DFT results

* m-HfO2: HSE06@PBE theoretical direct band gap 5.938 eV [measured: smallest direct gap 5.61 eV (monoclinic, powder, 300 K, diffuse reflectance)]
* BaSr2Sn3O9 (P4/mmm), -3% (001) biaxial strain: HSE06@PBE theoretical direct band gap 4.263 eV